DFT results

formula; symmetry; case; functional; remark; result; measured
tetragonal TiNbRu4Al2; P4/mmm; -; PBE; -; computed band gap 0.00 eV; -
L12 LaTl3; Pm-3m; (111) face, 11.1-Å-thick slab; PW91; -; density of states within about 0.2 eV of the Fermi level 0.691 states/eV per atom; -
trigonal TiSi3C4; P3m1; -; r²SCAN; -; volume 11.0 Å³/atom; -
orthorhombic zinc monoantimonide; -; (010) face, 3.8-Å-thick slab; PBE; -; electron affinity 3.64 eV; -
monoclinic Ni3Sn2Sb2; C2/m; (001) face, 5.1-Å-thick slab; PBEsol; -; computed band gap 0.00 eV; -
SnSi2Ge3; Imm2; -; SevenNet-l3i5 (machine-learned potential); -; "shear modulus (Hill average) 29.38 GPa; Young's modulus (Hill average) 77.11 GPa; Poisson's ratio (Hill average) 0.312; Vickers hardness (empirical estimate) 4.437 GPa; longitudinal speed of sound in a polycrystal 4.875 km/s; transverse speed of sound in a polycrystal 2.548 km/s"; -
trigonal MgBe2As2; P-3m1; Va_Be⁰ center, 45-atom simulation cell; r²SCAN; -; "mean outward shift of the defect site's first shell of neighbours 0.039 Å; largest shift of a host atom 0.117 Å"; -
SnPbSi3CGe4; Cm; -; PBE; -; "lattice constant a 20.87 Å; lattice constant b 3.890 Å; lattice constant c 5.677 Å; density 5.317 g/cm³; mean distance to the nearest neighbour 2.306 Å; β of the conventional cell 105.0 °"; -
B32 NaIn; -; -; PET-OMAD-S (machine-learned potential); -; volume 24.4 Å³/atom; volume 24.63 Å³/atom (diffraction)
RhCo4; I4/m; -; r²SCAN; -; net moment 1.68 μB/atom; -
orthorhombic YNiPt4; Cmmm; -; LDA; -; volume 16.4 Å³/atom; -
alpha-quartz beryllium fluoride; -; (0001) face, 8.7-Å-thick slab; r²SCAN+rVV10; doubtful: it includes the strain energy of another functional's geometry; surface energy 1.03 J/m2; -